Computed values

Within DFT-r2SCAN, HfZrNi$_2$Cu$_2$Al$_2$ (P3m1, No. 156) (1 + 1 superlattice) is found to have a calculated density of 8.001 g/cm^3, an average distance from each atom to its closest neighbor of 2.507 Å, a length of lattice vector a of 4.128 Å, a c of 7.991 Å, an average distance between Zr and its 14 nearest neighbours of 2.894 Å and an average distance between Hf and its 14 nearest neighbours of 2.872 Å.
BaCaMg$_4$Sb$_4$ (Cmmm, No. 65) (1 + 1 superlattice) was studied in PET-OMat-S (machine-learned potential), where its formation energy equals -0.6 eV/atom.
Within DFT-r2SCAN, HfTiV$_6$ (P4mm, No. 99) (1 + 1 superlattice) is found to have a calculated electronic band gap of 0.0 eV.
TiCo2CuAl2 (Amm2) was studied in MS-PBEl (remark: doubtful: it includes the strain energy of another functional's geometry), where its formation energy equals -0.5 eV/atom.
BaSrLa2N2O2 (R3m) (2 + 2 superlattice) was studied in MACE-MPA-0+D3(BJ) (machine-learned potential), where its V/N equals 19 Å³/atom.
hexagonal tungsten mononitride (P-6m2, No. 187) was studied in MS2, where its density of states within about 0.4 eV of the Fermi energy equals 0.516 states/eV per atom.
Zn$_2$HfSnO$_6$ (R3, No. 146) (1 + 1 superlattice) was studied in DFT-HSE06, where its formation energy equals -2.2 eV/atom.
Within PET-OMat-S (machine-learned potential), Ti2Fe4AlGa (Pmma) (2 + 2 superlattice) is found to have a polycrystalline shear modulus in the Voigt-Reuss-Hill approximation of 87.76 GPa, a VRH Young's modulus of 220.4 GPa, a polycrystalline Poisson's ratio ν (Hill average) of 0.255, a longitudinal sound velocity v$_l$ (polycrystalline) of 6.218 km s⁻¹, a speed of sound (shear waves, polycrystal) of 3.564 km s⁻¹ and a Debye temperature from elastic constants of 508.0 K.
Within MACE-MPA-0 (machine-learned potential), MgLaGa$_4$ (F-43m, No. 216) is found to have a V/N of 21 Å³/atom.
Within SG4, W4Ir2PtAg (Pmm2) is found to have a V/N of 15 Å³/atom.
Zr4SiGe (P4/nbm) (1 + 1 superlattice) was studied in PET-OMat-S (machine-learned potential), where its V/N equals 20 Å³/atom.
Ta$_6$FeRu (C2/m, No. 12) (2 + 2 superlattice) was studied in DFT-PBEsol, where its bulk modulus B equals 234 GPa.
Zn2VSe4 (I-4) was studied in DFT-PBEsol, where its V/N equals 23 Å³/atom.
HfZrSi$_2$Se$_8$ (I-4, No. 82) was studied in DFT-HSE06, where its calculated electronic band gap equals 0.5 eV.
Within DFT-r2SCAN, Cs$_3$Rb$_3$TeSe$_5$ (P31m, No. 157) (1 + 1 superlattice) is found to have an electron band mass of 0.42 m_e.
Experiment gives CuAlO2 (R-3m) a hole mass of 0.6 m_e (delafossite 3R, single crystal, in the basal plane, 300 K, ARPES). Within DFT-r2SCAN, delafossite copper aluminum oxide (R-3m, No. 166) (remark: doubtful) is found to have a hole effective mass (harmonic mean over directions) of 2.464 m_e.
As measured, FeCo2Ga (Fm-3m) has a saturation moment per atom of 1.3 μB (low temperature compared to Tc, SQUID magnetometry). FeCo$_2$Ga (Fm-3m, No. 225) was studied in AM05, where its magnetic moment per atom equals 1.3 μ_B/atom.
Within DFT-HSE06, LaYZn2As2O2 (P21/m) (2:2 superlattice) is found to have a calculated electronic band gap of 1.6 eV.
Within DFT-PBEsol, TaMoC$_2$ (P-6m2, No. 187) (4 + 4 superlattice) is found to have a formation energy of -0.2 eV/atom.
Within DFT-HSE06, B2 NiGa (Pm-3m) is found to have a calculated electronic band gap of 0.0 eV.
Pd2Pb2SeS (Pc) (2 + 2 superlattice) was studied in WC, where its density of states within about 0.4 eV of the Fermi energy equals 0.330 states/eV per atom.
Within DFT-HSE06, scheelite-type calcium selenate is found to have an electron band mass of 0.51 m_e.
Within SCAN, Mg$_2$SnGeO$_6$ (C2/m, No. 12) (1 + 1 superlattice) is found to have a median optical transition energy E$_{med}$ of 10.39 eV.
LiSmSe2 (R-3m) was studied in PBEsol+SOC, where its density of states within about 0.4 eV of the Fermi energy equals 1.738 states/eV per atom, its largest atomic spin magnetic moment equals 5.154 μ_B and its largest orbital moment magnitude on any atom equals 2.004 μ_B.
Ni$_6$SnSb (P-6m2, No. 187) (1 + 1 superlattice) was studied in DFT-r2SCAN, where its density of states within about 0.4 eV of the Fermi energy equals 0.742 states/eV per atom.
Within PET-OMAD-S (machine-learned potential), SrAuSnPb (Amm2, No. 38) (1 + 1 superlattice) is found to have a V/N of 28 Å³/atom.
Cr$_2$Mn$_3$In (P4/mmm, No. 123) was studied in optB86b-vdW, where its formation energy equals 0.1 eV/atom.
Within DFT-PBEsol, YLuCr2O8 (I-4m2) (1 + 1 superlattice) is found to have a magnetic moment per atom of 0.2 μ_B/atom.
Sc$_4$ZrTiO$_2$ (P-6m2, No. 187) (1 + 1 superlattice) was studied in SevenNet-l3i5 (machine-learned potential) (remark: doubtful: it relaxed to a cell whose proportions differ from the given one's by over 8%), where its bulk modulus B equals 170 GPa.
Within DFT-PBEsol, AgRuRh2Co2 (Pmm2) (1 + 1 superlattice) is found to have a calculated density of 11.20 g/cm^3, an average distance from each atom to its closest neighbor of 2.545 Å, a length of lattice vector a of 2.655 Å, a unit-cell edge length b of 3.677 Å, a c of 8.086 Å and an average distance between Ru and its 12 nearest neighbours of 2.696 Å.
Within PET-OMat-S (machine-learned potential), FeNiGe2 (P6/mmm) (1 + 1 superlattice) is found to have a bulk modulus B of 130 GPa.
ZrTiNi$_2$Pd$_2$ (Cmmm, No. 65) (1 + 1 superlattice) was studied in TM (remark: doubtful: it includes the strain energy of another functional's geometry), where its formation energy equals -0.4 eV/atom.